DFT results

Bi2SeTe2 (#166), -1% equibiaxial strain in (0001) by DFT (LDA) (remark: doubtful: the gap is so narrow that the bands may be crossed or inverted) -> calculated band gap 0.0 eV [experiment: unstrained Bi2SeTe2 (kawazulite, rhombohedral tetradymite-type, R-3m): band gap = 0.3 eV (single crystal, 295 K, infrared reflectance with Kramers-Kronig analysis)]
ThTi2O6 (thorium titanium oxide) (#15), uniaxial strain ∥ [010]: +0.5% by DFT-HSE06 -> calculated band gap 4.9 eV
S (P3221), at 3 GPa by B3LYP -> calculated band gap 2.6 eV [experiment: S (orthorhombic, Fddd) at ambient pressure: band gap = 2.6 eV]
GeN2OSi (#4), biaxially strained by +2.25% in the (100) plane, cell otherwise fixed by HSEsol -> calculated band gap 4.7 eV
GeMgSb2 (#33) by HSE06@PBE -> calculated band gap 0.9 eV
MgO4Se (#63), constrained to the MgCrO4 lattice by r2SCAN0 -> calculated band gap 6.2 eV
ordered Cd0.5Hg0.5Te (#115) by r2SCANh -> calculated band gap 0.6 eV
TaNbV3Mn intermetallic (#160), -1% equibiaxial strain in (0001) by DFT-PBE -> calculated band gap 0.0 eV
Al2As5B2In4Sb3 (#1) by SCAN -> calculated band gap 0.0 eV
In4AlN5 (R3m) by PBEsol0 -> calculated band gap 1.5 eV
WTe2 (tungsten telluride), nanosheet, +3% uniaxial strain along the shortest lattice vector, other dimensions fixed by SCAN -> calculated band gap 1.0 eV
TiTa2AlC2 (titanium tantalum aluminum carbide) (#156), +3.38% [11-20]/[0001] shear strain by LAK -> calculated band gap 0.0 eV
CoNi3Si8 (cobalt nickel silicide) (#47), biaxially strained by +2% in the (001) plane, cell otherwise fixed by DFT-PBE -> calculated band gap 0.0 eV
AsSb3 (#166), biaxially strained by +3% in the (0001) plane, cell otherwise fixed by r2SCAN+rVV10 -> calculated band gap 0.0 eV
GaSe (gallium selenide), nanosheet by DFT-PBEsol -> calculated band gap 2.1 eV
BaAl2ZrO6 (R32), at 4 GPa by GLLB-SC -> calculated band gap 5.6 eV
BaKNbO6Pb (#216) by HSE06@PBE -> calculated band gap 3.2 eV
Rb2TaNbO6 (rubidium tantalum niobium oxide) (#6), constrained to the K2TaNbO6 lattice by DFT-PBEsol -> calculated band gap 1.8 eV
GaYBN3 (Cmcm) by DFT (LDA) -> calculated band gap 0.6 eV
ordered Sn0.1Si0.4Ge0.5 (#119), -3.6% equibiaxial strain in (001) by DFT-HSE06 -> calculated band gap 0.6 eV
VNbO4 (vanadium niobium oxide) (#119) by DFT (LDA) -> calculated band gap 0.0 eV
ordered W0.75Mo0.25Se2 (#25), uniaxial ε_[100] = +1.6%, ε⊥ = 0 by HSE06@PBE -> calculated band gap 1.3 eV
Rb4GaTaF12 (rubidium gallium tantalum fluoride) (#164) by DFT-PBEsol -> calculated band gap 4.3 eV
Ge3N4 (#220), constrained to the Zr3N4 lattice by DFT-PBE -> calculated band gap 2.4 eV
AsGaS2Se2 (#6), constrained to the GaVS2Se2 lattice by PBE+D3(BJ) -> calculated band gap 0.0 eV
AlB2N3 (Cmc21), -1.6% biaxial strain in the (010) plane by TPSS -> calculated band gap 4.0 eV
STeW (#164) by PBE+D3(BJ) (remark: doubtful: the gap is so narrow that the bands may be crossed or inverted) -> calculated band gap 0.0 eV
Ir2PtNiSi4 (iridium platinum nickel silicide) (#6), uniaxial ε_[100] = +2.4%, ε⊥ = 0 by DFT-PBE -> calculated band gap 0.0 eV
Cd3HgS2Se2 (#8) by GLLB-SC -> calculated band gap 1.1 eV
ordered Mg0.5Zn0.5O (#166), -1.6% equibiaxial strain in (0001) by PBE0@PBE -> calculated band gap 5.0 eV [experiment: Mg0.5Zn0.5O (alloy): band gap = 4.5 eV (film)]
AsBr4Cs (#65) by HSE06@PBE -> calculated band gap 2.5 eV
Au, under 7.5 GPa pressure by RPBE -> calculated band gap 0.0 eV [experiment: Au (Fm-3m) at ambient pressure: band gap = 0 eV (a metal, no gap)]